Calculated properties

At the Stillinger-Weber (force field) level, orthorhombic Cd₂S₃Zn (Imm2, no. 44) shows a Hill shear modulus of 33.94 GPa, an E_VRH of 86.80 GPa, a Poisson's ratio from the Hill-averaged bulk and shear moduli of 0.279, a longitudinal sound velocity vl (polycrystalline) of 4.879 km s⁻¹, a polycrystalline shear wave velocity of 2.703 km s⁻¹ and a ΘD (elastic) of 315.1 K. At the PET-OMat-S+D3(BJ) (machine-learned potential) level, wurtzite indium(III) nitride (P6₃mc, no. 186) shows a Hill shear modulus of 56.57 GPa, an E_VRH of 148.0 GPa, a second-order elastic constant C11 of 211.0 GPa, a second-order elastic constant C12 of 96.61 GPa, a second-order elastic constant C13 of 84.01 GPa and a second-order elastic constant C33 of 205.1 GPa. In the lab, it shows a C12 of 104 GPa (wurtzite, 300 K). In the lab, InN (P63mc) shows a C11 of 225 GPa (film, grazing-incidence inelastic x-ray scattering), a C13 of 108 GPa (film, grazing-incidence inelastic x-ray scattering) and a C33 of 265 GPa (film, grazing-incidence inelastic x-ray scattering). At the MACE-MPA-0 (machine-learned potential) level, hexagonal FeSb₃Sc₅ (P6₃/mcm, no. 193) shows a Hill shear modulus of 33.93 GPa, an E_VRH of 86.72 GPa, a second-order elastic constant C11 of 133.1 GPa, a second-order elastic constant C12 of 59.11 GPa, a second-order elastic constant C13 of 29.84 GPa and a second-order elastic constant C33 of 97.18 GPa. At the MACE-MPA-0 (machine-learned potential) level, GeZrO3 (Pm-3m) shows a Hill shear modulus of 39.68 GPa, an E_VRH of 109.7 GPa, a second-order elastic constant C11 of 278.2 GPa, a second-order elastic constant C12 of 94.74 GPa, a second-order elastic constant C44 of 20.83 GPa and a Poisson's ratio from the Hill-averaged bulk and shear moduli of 0.383. At the GFN1-xTB (tight binding) level, SnSi2Ge3 (I-4m2) shows a Hill shear modulus of 31.52 GPa, an E_VRH of 82.67 GPa, a second-order elastic constant C11 of 123.0 GPa, a second-order elastic constant C12 of 40.36 GPa, a second-order elastic constant C13 of 57.66 GPa and a second-order elastic constant C33 of 101.0 GPa. At the MACE-MPA-0 (machine-learned potential) level, rock-salt GaN (Fm-3m) shows a Hill shear modulus of 113.5 GPa, an E_VRH of 286.9 GPa, an energy relative to wurtzite of 505.7 meV atom⁻¹, a Poisson's ratio from the Hill-averaged bulk and shear moduli of 0.264, a longitudinal sound velocity vl (polycrystalline) of 7.021 km s⁻¹ and a polycrystalline shear wave velocity of 3.979 km s⁻¹. Measurements on GaN (P63mc) find a Young's modulus of 295 GPa (nanoindentation), a Poisson's ratio of 0.18 (single crystal, 298 K) and a transverse speed of sound of 4.44 km/s (from the single-crystal elastic constants). Measurements on GaN (hexagonal, P63mc) find a shear modulus of 121 GPa (Voigt average of measured single-crystal stiffnesses). Measurements on GaN (wurtzite, P63mc) find a longitudinal speed of sound of 8 km/s. According to PBE, cubic strontium zirconium oxide has a Hill shear modulus of 88.91 GPa, an E_VRH of 222.3 GPa, a second-order elastic constant C11 of 306.1 GPa, a second-order elastic constant C12 of 69.49 GPa and a second-order elastic constant C44 of 73.33 GPa. In experiments on SrZrO3 (perovskite, Pnma), the Young's modulus is 170 GPa. According to PET-OMat-S (machine-learned potential), tetragonal GeMn₆Si (P4/mmm, no. 123) (remark: not the ground state) has a Hill shear modulus of 74.37 GPa, an E_VRH of 190.1 GPa, a second-order elastic constant C11 of 197.2 GPa, a second-order elastic constant C12 of 131.6 GPa, a second-order elastic constant C13 of 116.6 GPa and a second-order elastic constant C33 of 170.0 GPa. According to PET-OMat-S (machine-learned potential), orthorhombic PdPtSi₂ (Pmc2₁, no. 26) has a Hill shear modulus of 61.05 GPa, an E_VRH of 162.3 GPa, a Poisson's ratio from the Hill-averaged bulk and shear moduli of 0.330, a longitudinal sound velocity vl (polycrystalline) of 4.958 km s⁻¹, a polycrystalline shear wave velocity of 2.500 km s⁻¹ and a ΘD (elastic) of 336.9 K. At the PET-OMat-S (machine-learned potential) level, Al2V3Mo3 (Pmm2) shows a Hill shear modulus of 64.01 GPa and an E_VRH of 171.7 GPa. According to PET-MAD-S 1.6 (machine-learned potential), AlN (F-43m) has a Hill shear modulus of 132.4 GPa, an E_VRH of 323.0 GPa, a second-order elastic constant C11 of 292.2 GPa, a second-order elastic constant C12 of 141.8 GPa, a second-order elastic constant C44 of 193.4 GPa and a Poisson's ratio from the Hill-averaged bulk and shear moduli of 0.220. In experiments on AlN (P63mc), the shear modulus is 137 GPa (ceramic, 298 K) and the Poisson's ratio is 0.25 (ceramic, hot-pressed). In experiments on AlN (hexagonal, P63mc), the Young's modulus is 308 GPa (ceramic). According to PET-OMat-S (machine-learned potential), Ga3SbAs2 (P3m1) has a Hill shear modulus of 32.92 GPa, an E_VRH of 81.66 GPa, a second-order elastic constant C11 of 99.51 GPa, a second-order elastic constant C12 of 30.69 GPa, a second-order elastic constant C13 of 25.17 GPa and a second-order elastic constant C33 of 110.4 GPa.